DFT results

| Crystal | Space group | System | Method | Remark | Volume [Å³/atom] | lab value |
|---|---|---|---|---|---|---|
| ordered In0.75Ga0.25N | #215 | - | r²SCAN | - | 14.5 | - |
| Ge4SSe2Te | Pm | -0.75% uniaxial strain along [100] | LDA | - | 22.4 | - |
| CdMnO2 | #166 | at 5 GPa | GGA-PBE | - | 12.0 | - |
| MoW4Ge3Si7 | #8 | - | PET-OMat-S (machine-learned potential) | - | 14.2 | - |
| LiBaBi | #189 | under uniaxial strain of +1% in the [0001] direction | PBE+D3(BJ) | - | 32.6 | - |
| Mg3P2 | Ia-3 | - | r²SCAN | - | 21.7 | volume = 21.65 Å³/atom (diffraction) |
| Hf2W2N5 | #12 | +4.5% (001) biaxial strain | LDA | - | 11.7 | - |
| InScO3 | #194 | +0.75% (0001) biaxial strain | MACE-MPA-0 (machine-learned potential) | - | 13.3 | - |
| In4Al2As5Sb | Cm | -1% biaxial strain in the (100) plane | PET-OMAD-S (machine-learned potential) | - | 27.0 | - |
| zinc metatitanate | #33 | +3% (001) biaxial strain | GGA-PBE | - | 10.8 | - |
| SnGeSi | Cm | - | PET-OMat-S (machine-learned potential) | - | 26.4 | - |
| tetragonal SrC2 | I4/mmm | - | GGA-PBE | - | 19.3 | volume = 19.09 Å³/atom (diffraction) |
| TiWO5 | #107 | - | GGA-PBEsol | - | 17.4 | - |
| 2H-CuGaO2 | P63/mmc | - | SevenNet-l3i5+D3(BJ) (machine-learned potential) | - | 11.1 | CuGaO2 (R-3m): volume = 11.32 Å³/atom (diffraction) |
| Rb2CuSbCl6 | #225 | - | r²SCAN | - | 27.2 | - |
| epsilon-InSe | P-6m2 | -1.6% biaxial strain in the (0001) plane | LDA | - | 27.7 | - |
| Nb2CN | #156 | - | PET-OMAD-S (machine-learned potential) | doubtful: it relaxed to a cell whose proportions differ from the given one's by over 8% | 13.4 | - |
| wurtzite gallium arsenide | #186 | - | r²SCAN | - | 22.8 | GaAs (F-43m): volume = 22.59 Å³/atom (diffraction) |
| tetrataenite (NiFe) | - | - | GGA-PBE | - | 11.4 | volume = 11.49 Å³/atom (diffraction) |
| MnFeCo2Ni4 | Pmm2 | +0.5% biaxial strain in the (010) plane | MEAM (force field) | - | 11.3 | - |
| barium iron niobate | #123 | at 7.5 GPa | GGA-PBEsol | doubtful | 12.2 | - |
| O3-NaScO2 | #166 | under uniaxial strain of -2.4% in the [0001] direction | PET-MAD-S 1.6+D3(BJ) (machine-learned potential) | - | 11.2 | unstrained NaScO2 (R-3m): volume = 11.77 Å³/atom (diffraction) |
| MnCo | #221 | +1.5% (111) biaxial strain | PET-OMat-S (machine-learned potential) | - | 11.8 | - |
| Cd3SSe2 | #164 | - | MACE-MPA-0 (machine-learned potential) | - | 22.7 | - |
| α-TeO2 | P41212 | - | GGA-PBE | - | 15.7 | volume = 14.66 Å³/atom (diffraction) |
| ordered Ge0.25Si0.75 | #10 | -0.8% (100) biaxial strain | r²SCAN | - | 20.5 | - |
| ordered Sn0.2Ge0.8 | #160 | +2.4% (010) biaxial strain | GGA-PBE | - | 27.2 | - |
| Hf2N2O | #36 | - | PET-MAD-S 1.6 (machine-learned potential) | - | 20.3 | - |
| zinc-blende BP | F-43m | - | PET-OMat-S (machine-learned potential) | - | 11.7 | volume = 11.77 Å³/atom (diffraction) |
| Ti3SnS8 | #115 | at 10 GPa | GGA-PBE | - | 17.5 | - |
| Cs4ZnCl6 | #229 | at 3 GPa | GGA-PBE | - | 36.3 | - |
| Y2LuScO6 | R3 | R3 order with 54% unlike pairs | GGA-PBE | - | 13.7 | - |